Simulation summary

| Compound | Space group | Theory | Remark | Result | expt. |
|---|---|---|---|---|---|
| ScInAl₂O₆ | No. 146 | GGA-PBE | - | mean high-frequency relative permittivity 4.198; n_avg (long-wavelength limit, mean over directions) 2.049; birefringence Δn (ne − no) -0.069 | - |
| zinc-blende ZnSe | - | GGA-PBEsol | doubtful | mean high-frequency relative permittivity 7.513; n_avg (long-wavelength limit, mean over directions) 2.741 | electronic permittivity = 5.9 (cubic), refractive index = 2.44 (in the infrared) |
| alpha-CsHF2 | I4/mcm | GGA-PBEsol | - | mean high-frequency relative permittivity 2.161; n_avg (long-wavelength limit, mean over directions) 1.470; birefringence Δn (ne − no) 0.002 | - |
| Na2LiRh3O6 | C2/m | GGA-PBE | - | mean high-frequency relative permittivity 6.930; n_avg (long-wavelength limit, mean over directions) 2.632 | - |
| ordered SrHf₀.₅Ti₀.₅O₃ | No. 87 | GGA-PBEsol | - | mean high-frequency relative permittivity 5.251; n_avg (long-wavelength limit, mean over directions) 2.292; birefringence Δn (ne − no) 0.020 | - |
| ordered Hf₀.₂₅Ti₀.₇₅O₂ | No. 38 | GGA-PBEsol | - | mean high-frequency relative permittivity 5.996; n_avg (long-wavelength limit, mean over directions) 2.449 | - |
| Cu3VSeS3 | R3m | GGA-PBE | - | mean high-frequency relative permittivity 7.359; n_avg (long-wavelength limit, mean over directions) 2.713 | - |
| ordered LiTa₀.₅Nb₀.₅O₃ | No. 148 | GGA-PBEsol | - | mean high-frequency relative permittivity 6.071; n_avg (long-wavelength limit, mean over directions) 2.464; birefringence Δn (ne − no) 0.119 | - |
| Na₂GeTeO₆ | No. 146 | GGA-PBEsol | - | mean high-frequency relative permittivity 3.298; n_avg (long-wavelength limit, mean over directions) 1.816; birefringence Δn (ne − no) -0.233 | - |
| KYOS | No. 25 | GGA-PBEsol | - | mean high-frequency relative permittivity 3.543; n_avg (long-wavelength limit, mean over directions) 1.882 | - |
| ordered Cd₀.₂₅Mg₀.₅Hg₀.₂₅S₀.₂₅Te₀.₇₅ | No. 25 | GGA-PBE | doubtful | mean high-frequency relative permittivity 7.862; n_avg (long-wavelength limit, mean over directions) 2.804 | - |
| BTaO4 | I41/amd | GGA-PBE | - | mean high-frequency relative permittivity 5.177; n_avg (long-wavelength limit, mean over directions) 2.275; birefringence Δn (ne − no) 0.000 | - |
| CsRbSnCl₆ | No. 216 | r²SCAN | - | mean high-frequency relative permittivity 2.733; n_avg (long-wavelength limit, mean over directions) 1.653; birefringence Δn (ne − no) 0.000 | - |
| BaSr₂Ti₃O₉ | No. 164 | GGA-PBE | - | mean high-frequency relative permittivity 6.476; n_avg (long-wavelength limit, mean over directions) 2.545 | - |
| K₄ZnAsP | No. 160 | GGA-PBE | doubtful | mean high-frequency relative permittivity 4.888 | - |
| ordered Mg₀.₂₅Zn₀.₇₅S | No. 215 | GGA-PBE | - | mean high-frequency relative permittivity 5.389; n_avg (long-wavelength limit, mean over directions) 2.321; birefringence Δn (ne − no) 0.000 | - |
| ordered Hf₀.₂₅Zr₀.₂₅Ti₀.₅O₂ | No. 119 | GGA-PBE | - | mean high-frequency relative permittivity 5.077 | - |
| ordered Cs₀.₅Rb₀.₅Br₀.₅I₀.₅ | No. 139 | GGA-PBEsol | - | mean high-frequency relative permittivity 3.274; n_avg (long-wavelength limit, mean over directions) 1.809; birefringence Δn (ne − no) -0.008 | - |
| rhombohedral gallium trifluoride | - | GGA-PBE | - | mean high-frequency relative permittivity 2.307; n_avg (long-wavelength limit, mean over directions) 1.519; birefringence Δn (ne − no) 0.009 | refractive index = 1.457 (at 589 nm) |
| BaSr2TiSn2O9 | P-3m1 | GGA-PBE | - | mean high-frequency relative permittivity 4.872; n_avg (long-wavelength limit, mean over directions) 2.207; birefringence Δn (ne − no) -0.008 | - |
| cubic perovskite strontium titanium oxide | - | GGA-PBEsol | - | mean high-frequency relative permittivity 6.358 | electronic permittivity = 5.2 (perovskite) |
| aluminium nitride | No. 216 | r²SCAN | - | mean high-frequency relative permittivity 4.255 | electronic permittivity = 4.2 (zinc blende) |
| Au₃AsS₃ | No. 161 | GGA-PBEsol | - | mean high-frequency relative permittivity 12.01; n_avg (long-wavelength limit, mean over directions) 3.465 | - |
| SnGe₂N₄ | No. 6 | r²SCAN | - | mean high-frequency relative permittivity 5.325; n_avg (long-wavelength limit, mean over directions) 2.308 | - |
| ordered SrSe₀.₂₅S₀.₇₅ | No. 221 | GGA-PBEsol | - | mean high-frequency relative permittivity 5.004; n_avg (long-wavelength limit, mean over directions) 2.237; birefringence Δn (ne − no) 0.000 | - |
| ordered Sn₀.₂₅Ge₀.₇₅S₀.₅Te₀.₅ | No. 6 | GGA-PBE | doubtful | mean high-frequency relative permittivity 24.04; n_avg (long-wavelength limit, mean over directions) 4.903 | - |
| ordered AlSb₀.₇₅As₀.₂₅ | No. 215 | GGA-PBE | doubtful | mean high-frequency relative permittivity 11.80 | - |
| zinc-blende AlAs | F-43m | PBEsol+D3(BJ) | - | mean high-frequency relative permittivity 9.775; n_avg (long-wavelength limit, mean over directions) 3.127; birefringence Δn (ne − no) 0.000 | electronic permittivity = 8.16, refractive index = 3.2 (zincblende, 298 K) |
| Cs₂PtCl₅F | No. 107 | GGA-PBEsol | - | mean high-frequency relative permittivity 3.055; n_avg (long-wavelength limit, mean over directions) 1.748; birefringence Δn (ne − no) -0.075 | - |
| Mg₃Se₂S | No. 36 | GGA-PBEsol | - | mean high-frequency relative permittivity 4.539; n_avg (long-wavelength limit, mean over directions) 2.131 | - |
| K3NaSe2O6 | P-3 | GGA-PBEsol | - | mean high-frequency relative permittivity 2.771; n_avg (long-wavelength limit, mean over directions) 1.665; birefringence Δn (ne − no) -0.068 | - |
| GaBP₂ | No. 160 | GGA-PBEsol | doubtful | mean high-frequency relative permittivity 10.66; n_avg (long-wavelength limit, mean over directions) 3.266 | - |